revTPSS predicts that ZnTe (zinc telluride) has a formation energy of -0.35 eV per atom. When it is measured, the formation enthalpy is -0.6177 eV/atom (zincblende, 298 K).
PBE+D3 gives D022 Pt3V (space group I4/mmm, no. 139) a formation energy of -0.46 eV per atom. Measurements on it find a formation enthalpy of -110 kJ/mol (direct synthesis calorimetry at 1473 K).
SCAN gives Sn3NaK3Se8 (space group P4/nbm, no. 125) a formation energy of -0.88 eV per atom.
revPBE gives Co3Nb (space group P63mc, no. 186) a formation energy of -0.09 eV per atom. Experimentally, Co3Nb (phase not stated) has a formation enthalpy of -14.1 kcal/mol (298 K).
RPBE predicts that orthorhombic indium vanadate has a formation energy of -1.94 eV per atom.
r²SCAN0 predicts that sphene (calcium titanium silicate) (space group C2/c, no. 15) has a formation energy of -3.39 eV per atom. Measurements on CaTiSiO5 (titanite, P21/c) find a formation enthalpy of -2598 kJ/mol.
BEEF-vdW predicts that CsCl-type AuEr has a formation energy of -0.85 eV per atom.
vdW-DF-cx predicts that YbNaS2 (space group R-3m, no. 166) has a formation energy of -1.66 eV per atom.